DFT results

[DFT (r2SCAN)] rhombohedral Zr-V-Mo compound Zr₂V₃Mo (space group R3̄m) (remark: metallic, and in good metals electrons carry most of the heat): Pugh's ductility index (B/G) = 3.99, longitudinal sound velocity = 5.16 km s⁻¹, shear-wave speed cs = 2.24 km s⁻¹, average sound velocity = 2.53 km s⁻¹, θ_Debye = 292 K, κ_min = 0.81 W m-1 K-1
[DFT (r2SCAN)] Ca2Ti6O11N2 (space group Cm): Pugh's ductility index (B/G) = 2.33, longitudinal sound velocity = 7.54 km s⁻¹, shear-wave speed cs = 3.94 km s⁻¹, average sound velocity = 4.41 km s⁻¹, θ_Debye = 571 K, κ_min = 1.6 W m-1 K-1
[r2SCAN+rVV10] triclinic scandium telluride (Sc₂Te₃) (space group P1̄): Pugh's ductility index (B/G) = 1.48, longitudinal sound velocity = 3.90 km s⁻¹, shear-wave speed cs = 2.33 km s⁻¹, average sound velocity = 2.57 km s⁻¹, θ_Debye = 247 K, κ_min = 0.50 W m-1 K-1
[DFT (r2SCAN)] Ca3AlN3 (space group P21/c): Pugh's ductility index (B/G) = 1.92, longitudinal sound velocity = 7.50 km s⁻¹, shear-wave speed cs = 4.16 km s⁻¹, average sound velocity = 4.63 km s⁻¹, θ_Debye = 565 K, κ_min = 1.5 W m-1 K-1
[DFT (r2SCAN)] orthorhombic Mg-Co-Sn compound MgCoSn (space group Pnma) (remark: metallic, and in good metals electrons carry most of the heat): Pugh's ductility index (B/G) = 1.60, longitudinal sound velocity = 4.66 km s⁻¹, shear-wave speed cs = 2.72 km s⁻¹, average sound velocity = 3.02 km s⁻¹, θ_Debye = 339 K, κ_min = 0.80 W m-1 K-1
[DFT (r2SCAN)] NbN (space group Fm-3m) (remark: metallic, and in good metals electrons carry most of the heat): Pugh's ductility index (B/G) = 2.48, longitudinal sound velocity = 7.78 km s⁻¹, shear-wave speed cs = 3.98 km s⁻¹, average sound velocity = 4.46 km s⁻¹, θ_Debye = 602 K, κ_min = 1.8 W m-1 K-1; vs observed: Debye temperature = 363 K (calorimetric, heat capacity); NbN (hexagonal epsilon-NbN, P63/mmc): longitudinal speed of sound = 8.77 km/s (ceramic, 300 K, ultrasonic interferometry), transverse speed of sound = 4.91 km/s (ceramic, 300 K, ultrasonic interferometry)
[r2SCAN+U] Fe2(PO4)Cl (space group C2/c): Pugh's ductility index (B/G) = 3.28, longitudinal sound velocity = 6.01 km s⁻¹, shear-wave speed cs = 2.80 km s⁻¹, average sound velocity = 3.15 km s⁻¹, θ_Debye = 392 K, κ_min = 1.1 W m-1 K-1
[r2SCAN+rVV10] Cs2PBr5 (space group I4mm): Pugh's ductility index (B/G) = 1.79, longitudinal sound velocity = 2.41 km s⁻¹, shear-wave speed cs = 1.36 km s⁻¹, average sound velocity = 1.51 km s⁻¹, θ_Debye = 135 K, κ_min = 0.26 W m-1 K-1